r²SCAN predicts that a sheet of AlBCO has a computed smallest direct gap of 2.568 eV.
GGA-PBEsol gives HfZr3S8 (Pmm2, orthorhombic) a computed smallest direct gap of 0.841 eV.
SCAN gives TaO2Br (P4/mmm, tetragonal) a computed smallest direct gap of 2.467 eV.
PBE+D3(BJ) predicts that WMoS4 (P-6m2, hexagonal) ([11-20] axis strained uniaxially by -1%) has a computed smallest direct gap of 1.591 eV. As measured, unstrained Mo0.5W0.5S2 (alloy, P63/mmc) has a smallest direct gap of 1.86 eV (300 K, A exciton transition energy, exciton binding not added).
HSE06@PBE gives Lu2ZnS4 (Fd-3m, cubic) (in the Lu2CdS4 lattice) a computed smallest direct gap of 1.787 eV. Experimentally, unstrained Lu2ZnS4 (olivine type, Pnma) has a band gap of 3.7 eV.
GW (G₀W₀@PBEsol) gives Hf3SiO8 (Cmmm, orthorhombic) a computed smallest direct gap of 4.526 eV.
PBE+D3(BJ) predicts that SiS2 (P2_1/c, monoclinic) has a computed smallest direct gap of 3.115 eV.
WC predicts that TiSiO4 (Cmmm, orthorhombic) has a computed smallest direct gap of 1.033 eV.
GW (G₀W₀@PBE) gives PbCd2S2Se (P3m1) a computed smallest direct gap of 2.051 eV.
GGA-PBEsol gives K2AuScCl6 (Fm-3m, cubic) a computed smallest direct gap of 2.429 eV.
PBE0@PBE predicts that orthorhombic InS (under 2 GPa) has a computed smallest direct gap of 2.642 eV. As measured, InS (orthorhombic, Pnnm) at ambient pressure has a smallest direct gap of 2.58 eV (single crystal, 10 K, optical absorption).
HSE predicts that Al3GaAs4 (P-43m) (-2.25% biaxial strain in the (111) plane) has a computed smallest direct gap of 1.848 eV. When unstrained Ga0.25Al0.75As (alloy, F-43m) is measured, the smallest direct gap is 2.42 eV (300 K, Schottky barrier photoresponse).
HSE06@PBE gives BaPb2C2O6F2 (R-3m, rhombohedral) (-0.75% (10-10) biaxial strain) a computed smallest direct gap of 5.306 eV.
WC predicts that cubic perovskite CaHfO3 (Pm-3m) has a computed smallest direct gap of 3.860 eV.
rSCAN predicts that YSc2Al2N5 (R3m) has a computed smallest direct gap of 1.704 eV.
HSE06@PBE gives GeSi3O8 (Fmm2, orthorhombic) (under 12 GPa) a computed smallest direct gap of 6.859 eV.